r2SCAN+rVV10 gives BiNb₂O₇ (P1) a mean atomic volume of 14.9 Å^3/atom.

r²SCAN predicts that IrZn₄C₃ (P-3m1) has a net spin moment of 0.00 μB/atom.

r²SCAN gives Cu₃Zn₂O₅ (P4₂/mmc) a crystallographic density D_x of 5.95 g/cm3, an energy above the convex hull of competing phases of 50 meV per atom and a cohesive energy of the solid of 3.95 eV per atom.

r2SCAN+rVV10 gives NiRh₂Sb₃ (Pnma) an E_form of -0.43 eV per atom.

r²SCAN predicts that CaIr2O5 (Pm) has a mean atomic volume of 11.3 Å^3/atom.

r2SCAN+rVV10 gives In₂GeSe₂ (P-3m1) a mean atomic volume of 25.1 Å^3/atom.

r²SCAN predicts that SrLaAl (I4/mmm) (remark: the magnetic order is undecided) has a net spin moment of 0.21 μB/atom.

r2SCAN+U+rVV10 predicts that CsMnBr₃ (P6₃/mmc) has a K_0 of 18 GPa.

r²SCAN predicts that the (322) surface of Lu2Ta3ReRu8OsSn5 (P1) has a specific surface energy of 2.13 J m⁻².

r²SCAN predicts that the Ta₉Ir₂Cu(01-11) surface (P-3c1) has a workfunction of 3.95 eV.

r²SCAN predicts that ZrTi₂N₄ (C2/m) has a crystallographic density D_x of 4.92 g/cm3, an energy above the convex hull of competing phases of 50 meV per atom and a cohesive energy of the solid of 6.58 eV per atom.

r2SCAN+U predicts that CuFeO2 (I-4m2) has a theoretical band-gap energy of 1.86 eV. Experiment gives CuFeO2 (delafossite, R-3m) a band gap of 1.5 eV (indirect, approximate).

r²SCAN predicts that YAg₃PdO₄ (P-1) has a crystallographic density D_x of 7.19 g/cm3, an energy above the convex hull of competing phases of 113 meV per atom and a cohesive energy of the solid of 4.36 eV per atom.

r2SCAN+rVV10 gives Ga3Br5 (Cmcm) a crystallographic density D_x of 4.13 g/cm3, an energy above the convex hull of competing phases of 17 meV per atom and a cohesive energy of the solid of 2.83 eV per atom.

r²SCAN gives RuO₂ (Pa-3) a net spin moment of 0.00 μB/atom.

r2SCAN+rVV10 predicts that WS₂ (P-6m2) has a theoretical band-gap energy of 1.49 eV. Experimentally, WS2 (P-6m2) has an optical gap of 2.0 eV (film, 1 layer, photoluminescence).

r2SCAN+rVV10 predicts that InMo₃S₃ (P6₃/m) has a crystallographic density D_x of 5.92 g/cm3, an energy above the convex hull of competing phases of 41 meV per atom and a cohesive energy of the solid of 4.85 eV per atom.

r²SCAN predicts that CeCoB₄ (Cmmm) has an E_form of -0.52 eV per atom.

r2SCAN+U gives NiMo₂O₆ (C2/m) a mean atomic volume of 10.9 Å^3/atom.

r²SCAN gives K₂Nb₃SbO₁₁ (R-3c) a theoretical smallest direct band-gap energy E_g,dir of 3.64 eV.

r²SCAN predicts that LiCa₆NiMn₂O₁₂ (R32) has a largest atom-resolved magnetic moment of 2.40 Bohr magnetons, a saturation magnetic polarisation J_s of 0.00 T and a ferromagnetic stabilization energy relative to the lowest competing magnetic order of -29.3 meV per magnetic atom.

r²SCAN gives Rh3O4F (Cm) a theoretical band-gap energy of 0.70 eV.

r²SCAN gives the baddeleyite-type HfO₂(111) surface a specific surface energy of 1.47 J m⁻².

r²SCAN gives Ag3Sn6As (P4/nmm) (no spin) an E_form of 0.09 eV per atom.